Compound, Symmetry, System, measured, Theory, Remark, Result
ordered Sn0.5Ge0.5S, Pmc2_1, "SL with (m, n) = (3, 3)", -, r²SCAN+rVV10, -, V/N 23.0 Å3/atom
A-type Y2O3, -, -, "Y2O3 (Ia-3): Poisson's ratio = 0.295 (293 K), longitudinal speed of sound = 6.88 km/s (at room temperature, by a pulse-echo method, on a polycrystal), transverse speed of sound = 3.712 km/s (polycrystal, 99.7% dense, ultrasonic), Debye temperature = 451 K", PBEsol, -, "second-order elastic constant C44 87.55 GPa; VRH Poisson's ratio 0.347; speed of sound (longitudinal, polycrystalline) 6.234 km/s; transverse acoustic velocity vT in polycrystalline form 3.014 km/s; θD from elastic constants 426.2 K"
ScNbC2, P63/mmc, -, -, optPBE-vdW, doubtful: it includes the strain energy of another functional's geometry, ΔEf -0.65 eV per atom
Ga2Al2CoFe2, Cmm2, "SL with (m, n) = (2, 2)", -, r2SCAN, -, V/N 12.8 Å3/atom
Al2IrCo, P4/mmm, "SL with (m, n) = (4, 4)", -, MACE-MPA-0 (machine-learned potential), -, V/N 12.7 Å3/atom
Rh2VMn, P4/mmm, "SL with (m, n) = (1, 1)", -, PBEsol+SOC, not the ground state, magnetization M 0.84 Bohr magnetons per atom
VB, Pnma, -, "VB (Cmcm): formation enthalpy = -138.49 kJ/mol, or -0.71768 eV/atom (298 K)", MACE-MPA-0 (machine-learned potential), -, ΔEf -0.78 eV per atom
MnFeNi4GaSi, P4/mmm, 3 + 3 superlattice, -, HSE06, -, density of states N(E) averaged over approximately EF ± 0.4 eV 0.199 states/eV per atom; spin polarization around the Fermi energy 24.73 %; largest on-site spin moment 3.903 μB
WSTe, -, nanosheet, -, HSE06@PBE, doubtful, electron affinity χ 2.72 eV
Ru3Nb2Ge2, R3m, -, -, PET-OMat-S (machine-learned potential), -, ΔEf -0.34 eV per atom
HfMn2Co2Zn, Imm2, 1 + 1 superlattice, -, LDA, not the ground state, magnetization M 0.42 Bohr magnetons per atom
Pb2RuFeNb2Li2, P-4m2, "SL with (m, n) = (1, 1)", -, LC-ωPBE, "doubtful: differences from other cells or methods may come from unequal k-meshes, smearings or other settings", calculated electronic band gap 5.23 eV
ZrGeO4, Cmmm, -, -, TASK, -, mh* (harmonic average over directions) 1.758 m_e
In2LiAsS2, I-4m2, -, -, PET-OMat-S (machine-learned potential), -, V/N 25.4 Å3/atom
ordered Sn0.5Si0.5O2, I4_1/a, -, -, r2SCAN, -, calculated electronic band gap 2.85 eV
NbAs, I4_1md, -, "bulk modulus = 180 GPa (tetragonal, high-pressure XRD)", HSE06, -, K0 182 GPa
PtSnZr2, C2/m, "SL with (m, n) = (4, 4)", -, HSE06, -, density of states N(E) averaged over approximately EF ± 0.4 eV 0.504 states/eV per atom
CuNiLaNaAs2, P-6m2, "SL with (m, n) = (2, 2)", -, HSE06, -, K0 53 GPa
PtRhFe, I4mm, -, -, PET-OMat-S (machine-learned potential), not the ground state, ΔEf -0.12 eV per atom
YGaGe, P2/c, 2 + 2 superlattice, -, PET-OMAD-S (machine-learned potential), -, ΔEf -0.63 eV per atom
ordered Mg0.5Cd0.5Sc2O, R-3m, "SL with (m, n) = (1, 1)", -, SevenNet-l3i5 (machine-learned potential), -, V/N 17.1 Å3/atom
ordered Ta0.5Nb0.5As2, P2/m, "SL with (m, n) = (1, 1)", -, r2SCAN, -, crystal density 8.752 g/cm³; mean distance to the closest neighbouring atom 2.605 Å; unit-cell edge length a 7.818 Å; b-axis length 3.419 Å; cell length c 8.742 Å; β angle of the conventional unit cell 111.3 degrees
Fe3AlSi2, P4/mmm, -, -, MS2, -, calculated electronic band gap 0.00 eV
Co2VSi3, R3m, -, -, PBEsol, -, V/N 12.8 Å3/atom